Simulation summary

Task: estimate the r2SCAN+rVV10 result for NaCl-type AgI.
Answer: V/N 28.0 Å3/atom
When AgI (P6mm) is measured, the volume is 34.45 Å³/atom (diffraction).

Task: estimate the r²SCAN result for PtTmAs in No. 194.
Answer: V/N 19.4 Å3/atom

Task: estimate the r²SCAN result for LiNaCO₃ in No. 12.
Answer: V/N 9.5 Å3/atom
In the lab, LiNaCO3 (P1) shows a volume of 10.78 Å³/atom (295 K, diffraction).

Q: What does r2SCAN+rVV10 give for CsBO₂ in No. 36?
A: The V/N is 17.9 Å3/atom.
When CsBO2 (R-3c) is measured, the volume is 18.71 Å³/atom (diffraction).

Q: What does PBE give for InPd₂Ti₂ in No. 127?
A: The V/N is 17.3 Å3/atom.

Task: estimate the PBEsol result for Na2MoO4 in Fddd.
Answer: V/N 15.1 Å3/atom
In the lab, Na2MoO4 (Fd-3m) shows a volume of 13.50 Å³/atom (298 K, diffraction).

Task: estimate the r²SCAN result for MgSr₂Br₆ in No. 14.
Answer: V/N 30.3 Å3/atom

Task: estimate the r2SCAN+rVV10 result for Lu2CBr2 in R-3m.
Answer: V/N 21.9 Å3/atom